First-principles data

Task: estimate the HSE06 result for trigonal MgMn₃Se₂Te₂ in P3m1 (at 8 GPa).
Answer: calculated band gap 0.00 eV

Task: estimate the rev-vdW-DF2 result for dehydroxylated pyrophyllite (Al₂Si₄O₁₁) (+0.75% biaxial strain in the (001) plane).
Answer: calculated band gap 4.13 eV

Task: estimate the TASK result for trigonal GaB₂NSb₂ in P3m1 (on the lattice of GaB2NAs2).
Answer: density of states within about 0.2 eV of the Fermi level 0.046 states/eV per atom

Q: What does r²SCAN give for monoclinic ordered In₃AsSe₀.₅S₁.₅ in C2?
A: The density of states within about 0.4 eV of the Fermi level is 0.260 states/eV per atom, the shear modulus (Hill average) is 32.08 GPa, the Young's modulus (Hill average) is 82.67 GPa, the highest zone-centre vibration of the computed cell is 205.6 cm⁻¹, the Poisson's ratio (Hill average) is 0.288 and the longitudinal speed of sound in a polycrystal is 4.196 km/s.

Task: estimate the MACE-MPA-0+D3(BJ) (machine-learned potential) result for monoclinic Ba₂BiSbO₅ in P2₁.
Answer: shear modulus (Hill average) 25.46 GPa, Young's modulus (Hill average) 66.22 GPa, highest zone-centre vibration of the computed cell 623.6 cm⁻¹, energy of mixing from Ba2Bi2O5 and Ba2Sb2O5 in the P21/c structure -7.818 meV/atom, Poisson's ratio (Hill average) 0.301 and longitudinal speed of sound in a polycrystal 3.606 km/s

Task: estimate the HSE06 result for tetragonal RuO₂ in P4₂/mnm (+1.5% uniaxial strain along [100]).
Answer: volume 10.2 Å³/atom
In the lab, unstrained RuO2 (P42/mnm) shows a volume of 10.46 Å³/atom (diffraction).

Task: estimate the GGA-PBEsol result for rhombohedral Ca₂Cd₂ZnTe₅ in R3m (remark: doubtful).
Answer: mean electronic relative permittivity 6.954 and long-wavelength refractive index (mean over directions) 2.637

Task: estimate the r²SCAN result for chalcopyrite CuAlSe₂ in I4̄2d (+2% biaxial strain in the (100) plane, other dimensions held).
Answer: mean distance to the nearest neighbour 2.438 Å, shortest distance from Cu to its first shell of neighbours 2.457 Å and longest distance from Cu to its first shell of neighbours 2.458 Å

Q: What does r²SCAN+D3(BJ) give for Hf2SnS2Se4 in P3m1 (-1.5% biaxial strain in the (0001) plane)?
A: The energy relative to the unstrained cell is 5.479 meV/atom and the mean in-plane stress, positive in tension is -2.445 GPa.

Task: estimate the SevenNet-0 (machine-learned potential) result for rhombohedral Pb₃SnS₄ in R3̄m (+2.4% biaxial strain in the (0001) plane, other dimensions held) (remark: without LO-TO splitting).
Answer: highest zone-center phonon 218 cm-1

Task: estimate the optPBE-vdW result for monoclinic ordered In₀.₂Al₀.₆Ga₀.₂P₀.₂As₀.₈ in Cm (remark: doubtful: it includes the strain energy of another functional's geometry).
Answer: energy of mixing from InAl4PAs4 and InGa4PAs4 in the Cm structure -1.157 meV/atom

Task: estimate the EV93 result for tetragonal ordered Si₀.₂₅Ge₀.₇₅O₂ in P4̄ (+2.4% biaxial strain in the (001) plane, other dimensions held).
Answer: calculated smallest direct gap 4.535 eV

Task: estimate the GGA-PBEsol result for trigonal LaTiTaO₆ in P3̄1c (+0.5% biaxial strain in the (0001) plane) (remark: without LO-TO splitting).
Answer: highest zone-center phonon 738 cm-1

Task: estimate the r²SCAN result for rhombohedral Nb₄Cr in R3̄m (remark: without LO-TO splitting).
Answer: highest zone-center phonon 230 cm-1

Q: What does GGA-PBEsol give for cubic Pt₆AgSb in Fm3̄m?
A: The density of states within about 0.2 eV of the Fermi level is 0.743 states/eV per atom, the shear modulus (Hill average) is 57.71 GPa, the Young's modulus (Hill average) is 159.9 GPa, the elastic constant C11 is 287.3 GPa, the elastic constant C12 is 204.2 GPa and the elastic constant C44 is 71.97 GPa.

Q: What does r²SCAN give for tetragonal LaSi₂Al₂ in I4/mmm?
A: The calculated band gap is 0.00 eV.

Q: What does GGA-PBEsol give for SrMoO3 in C2/m?
A: The volume is 12.3 Å³/atom.

Task: estimate the r²SCAN+D3(BJ) result for Al3NP2 in Imm2.
Answer: hole mass (harmonic mean over directions) 0.496 m_e

Task: estimate the PET-OMAD-S (machine-learned potential) result for rhombohedral SnGe₂C in R3m.
Answer: bulk modulus 89 GPa

Task: estimate the OFR2 result for tetragonal BaRuAs in P4/nmm (+2% biaxial strain in the (001) plane).
Answer: calculated band gap 0.00 eV

Task: estimate the r²SCAN result for Heusler ZrPd2Al in Fm-3m (+2% biaxial strain in the (001) plane) (remark: without LO-TO splitting).
Answer: highest zone-center phonon 259 cm-1

Q: What does r²SCAN give for hexagonal V₄GaSnC₂ in P6̄m2?
A: The lattice constant a is 3.004 Å, the lattice constant c is 12.84 Å, the density is 6.888 g/cm³ and the mean distance to the nearest neighbour is 2.215 Å.

Task: estimate the PET-OMAD-S (machine-learned potential) result for cubic Ag₃VTe₄ in P4̄3m.
Answer: bulk modulus 14 GPa

Q: What does HSE06+D3(BJ) give for Mg2SeI2 in P-3m1 (on the lattice of Mg2SeBr2)?
A: The calculated band gap is 3.14 eV.